DFT results

DFT-PBEsol gives Mg8Au3Sn2 (Cmmm) a volume of 22.1 Å³ per atom. PET-OMat-S (machine-learned potential) gives Cs2CoSe2F (P-3m1) a volume of 25.2 Å³ per atom. DFT (LDA) gives NiPtSi4 (P4/mmm) a volume of 14.3 Å³ per atom. DFT-PBEsol gives LiAl2In3S4Se4 (P-4) a volume of 24.4 Å³ per atom. PET-OMat-S (machine-learned potential) predicts that TaMnFeSn (F-43m) has a volume of 14.4 Å³ per atom. DFT-PBEsol gives BaZn2O3 (Immm) a volume of 13.1 Å³ per atom. DFT-PBEsol gives Fe7InCN (F-43m) a volume of 10.5 Å³ per atom. DFT-PBEsol gives Ga3BN4 (P-43m) a volume of 9.8 Å³ per atom. PET-OMat-S (machine-learned potential) predicts that La3Mn2N5 (Immm) (remark: not the ground state) has a volume of 14.3 Å³ per atom. DFT-PBEsol predicts that Au2AgSn4 (R-3m) has a volume of 23.5 Å³ per atom. DFT-PBEsol gives Ti5Mn4Ru (P4/mmm) a volume of 13.1 Å³ per atom. MACE-MPA-0 (machine-learned potential) gives Ti6Pb2O (P-3m1) a volume of 16.7 Å³ per atom. PET-MAD-S 1.6 (machine-learned potential) gives SrGeF6 (R-3m) a volume of 12.4 Å³ per atom. MACE-MPA-0 (machine-learned potential) predicts that PtZn3 (I4/mmm) has a volume of 14.4 Å³ per atom. DFT-PBEsol gives Cs2FeH4 (I4/mmm) a volume of 23.1 Å³ per atom. DFT-r2SCAN gives Cs2AcYTe4 (Imm2) a volume of 43.2 Å³ per atom. DFT-PBEsol gives PdPt3Cu4 (Im-3m) a volume of 13.1 Å³ per atom. DFT-PBEsol gives Y2Au2Zn3 (C2/m) a volume of 19.0 Å³ per atom. PET-OMat-S (machine-learned potential) predicts that MnP-type nickel monosilicide (Pnma) has a volume of 12.1 Å³ per atom. As measured, it has a volume of 12.09 Å³/atom (diffraction). r2SCAN+rVV10 predicts that germanium selenide (C2/m) has a volume of 23.7 Å³ per atom. In the lab, GeSe (Pnma) shows a volume of 22.91 Å³/atom (diffraction). r2SCAN+rVV10 gives Ti2MnTe6 (C2/m) a volume of 27.2 Å³ per atom. PET-OMAD-S (machine-learned potential) gives Nb3WMo6 (P21/m) a volume of 15.9 Å³ per atom. DFT-r2SCAN predicts that Fe2GeO5 (Cmcm) has a volume of 11.1 Å³ per atom. DFT-r2SCAN gives Ga2PAs (Pmc21) a volume of 21.4 Å³ per atom.